{"compound": "NaMnSi2O6", "space_group": "C2/c, #15", "system": "V_O× (site 1 of 3), 40 atoms per supercell", "method": "hybrid DFT (HSE06)", "theoretical largest eigenvalue gap in the neighborhood of the Fermi level [eV]": 2.096, "theoretical gap between the highest occupied and lowest unoccupied levels [eV]": 2.096, "total spin moment per cell [μ_B]": 16, "maximum local spin moment [μ_B]": 4.137}
{"compound": "CdSiP2", "space_group": "I-42d", "method": "hybrid DFT (HSE06)", "theoretical largest eigenvalue gap in the neighborhood of the Fermi level [eV]": 2.015, "theoretical gap between the highest occupied and lowest unoccupied levels [eV]": 2.015, "measured": "band gap 2.2 eV"}
{"compound": "MgZn3S3Te", "space_group": "Pm", "method": "DD-r2SCANH", "theoretical largest eigenvalue gap in the neighborhood of the Fermi level [eV]": 2.724, "theoretical gap between the highest occupied and lowest unoccupied levels [eV]": 2.724}
{"compound": "Mo4S4Se3Te", "space_group": "P1, #1", "method": "r2SCAN+D3(BJ)", "theoretical largest eigenvalue gap in the neighborhood of the Fermi level [eV]": 0.613, "theoretical gap between the highest occupied and lowest unoccupied levels [eV]": 0.613}